DFT results

When sodium fluorotitanate (P3̄m1) is calculated with HSEsol, the theoretical bandgap is 6.8 eV.
We ran MACE-MPA-0 (machine-learned potential) on NaLaBi (I4/mmm) and found that its min. optical phonon freq. at Γ (imag. as negative) is 49.29 cm-1.
In experiments on Mg0.5Zn0.5O (alloy, P63mc), the band gap is 4.5 eV (film). We ran DFT-PBE on ordered Mg₀.₅Zn₀.₅O (Pmn2₁) and found that its theoretical smallest valence-to-conduction band gap at the same k-point is 1.664 eV.
We ran DFT-PBEsol on orthorhombic zinc germanium nitride (Pna2₁) ((001)-plane biaxial strain: +3%) and found that its longest Zn–X distance (X = first-shell neighbor) is 2.091 Å and its lattice strain perpendicular to the (001) planes is -1.523 %.
We ran DFT-PBEsol on Ta₆GaPb (Pm3̄) and found that its E_form is 0.1 eV per atom.
When Ru₂NiGe₂Si (P3m1) (at a pressure of 12 GPa) is calculated with DFT-PBE, the D(E) averaged from about 0.2 eV below to about 0.2 eV above E_F is 0.941 states/eV per atom.
Measurements on unstrained TiO2 (Pbca) find a volume of 10.72 Å³/atom (diffraction). We ran GFN1-xTB (tight binding) on brookite titania ((100)-plane biaxial strain: -1.5%) and found that its average volume per atom is 9 Å³ per atom.
We ran DFT-PBEsol on VPtNi (Imm2) and found that its E_form is -0.5 eV per atom.
We ran DFT-PBE on TaNbTe₅ (Pm) and found that its D(E) averaged from about 0.2 eV below to about 0.2 eV above E_F is 0.722 states/eV per atom.
In experiments on NaNbO3 (Pbcm), the band gap is 3.28 eV (approximate). When NaNbO3 (R3m) is calculated with B3LYP, the theoretical bandgap is 4.1 eV.
We ran AM05 on Cd2SSe (R-3m) and found that its D(E) averaged from about 0.2 eV below to about 0.2 eV above E_F is 0.226 states/eV per atom and its mean carrier speed at the Fermi energy is 3.106 10⁵ m/s.
When FeRu (P4/nmm) is calculated with DFT-PBEsol, the average volume per atom is 12 Å³ per atom.
When Na₂LiSbO₄ (P6̄m2) ((0001)-plane biaxial strain: -0.5%) is calculated with DFT-PBEsol, the lattice strain perpendicular to the (0001) planes is 0.422 %.
When CuAgB₂C₂ (P3̄m1) is calculated with DFT-r2SCAN, the theoretical bandgap is 0.0 eV.
In the lab, PbS (Fm-3m) shows a melting point of 1120 °C. We ran DFT-r2SCAN on galena (lead(II) sulfide) (Fm3̄m) and found that its melting temperature T_m is 1321 K.
We ran DFT (LDA) on a nanosheet of Sb₂O₂ClBr (uniaxially strained in-plane by +1.2%, normal to a shortest lattice vector) and found that its CBM effective mass is 0.25 m_e.
In experiments on unstrained CoFe (CuZn type, Pm-3m), the saturation moment per atom is 2.35 μB (0 K, ordered state). When CoFe (Cmmm) (+0.5% [001] uniaxial strain) is calculated with DFT-PBE, the magnetic moment per atom is 2.1 μB per atom.
Experiment gives Sn (I41/amd) a highest zone-centre phonon of 126.6 cm⁻¹ (β-Sn, Γ5 mode, zero-pressure value of fit to pressure data, Raman spectroscopy). When β-tin (I4₁/amd) is calculated with DFT-PBEsol (remark: without LO-TO splitting), the highest optical phonon frequency at Γ is 134 cm-1.
As measured, CuAlO2 (P63/mmc) has a volume of 9.99 Å³/atom (diffraction). We ran DFT-PBEsol on 2H delafossite cuprous aluminate and found that its average volume per atom is 10 Å³ per atom.
When Cs3NbAl2C3 (P-62m) is calculated with DFT-PBE, the min. optical phonon freq. at Γ (imag. as negative) is -44.93 cm-1.
When Ti₃Al₄ (C2/m) is calculated with DFT-PBEsol, the average volume per atom is 16 Å³ per atom.
When ScIn₂AlO₆ (Cm) (-1% [100] uniaxial strain) is calculated with DFT-PBE, the average volume per atom is 13 Å³ per atom.
When TiSn₂S₃Se₃ (P3m1) ((0001)-plane biaxial strain: -1.6%) is calculated with vdW-DF, the average volume per atom is 26 Å³ per atom.
We ran SevenNet-l3i5 (machine-learned potential) on HgZn₂SeTe₂ (P3m1) and found that its average volume per atom is 30 Å³ per atom.
In the lab, ScPb2NbO6 (alloy, Pm-3m) shows a band gap of 3.2 eV (optical absorption edge). We ran mBJ on ScPb₂NbO₆ (Pmm2) and found that its theoretical smallest valence-to-conduction band gap at the same k-point is 2.843 eV.
We ran PBE+D3(BJ) on ordered MoS₁.₅Se₀.₅ (P3m1) and found that its E_form is -0.9 eV per atom.
When BST50 (Fm3̄m) ((001)-plane biaxial strain: -1.5%) is calculated with DFT-PBE, the average volume per atom is 12 Å³ per atom.
We ran LAK on Li3CuF6 (R-3) and found that its maximum site-projected spin moment is 1.182 μ_B.
In the lab, unstrained AlAs (F-43m) shows a band gap of 2.16 eV. When aluminum arsenide (+4.5% [001]/[110] shear strain) is calculated with GW (G0W0@PBE), the theoretical bandgap is 1.9 eV.
When ordered Ta₀.₅Nb₀.₅Co₂ (F4̄3m) (FM ordering) is calculated with DFT (LDA) (remark: doubtful: it includes the strain energy of another functional's geometry), the E_form is -0.3 eV per atom.
We ran DFT-PBE on Ag₃Cu₃Sn₂ (Pmm2) and found that its E_form is 0.1 eV per atom.
In the lab, CoSi2 (Fm-3m) shows a volume of 12.87 Å³/atom (diffraction). We ran DFT-PBE on CaF2-type cobalt disilicide and found that its average volume per atom is 13 Å³ per atom.